Simulation summary

Experiment gives AgInTe2 (I-42d) a formation enthalpy of -115 kJ/mol, or -0.298 eV per atom (at 298 K, by electromotive force measurements). At the r2SCAN+rVV10 level, silver indium telluride (AgInTe<sub>2</sub>) (I-42d) shows an E<sub>form</sub> of -0.33 eV per atom.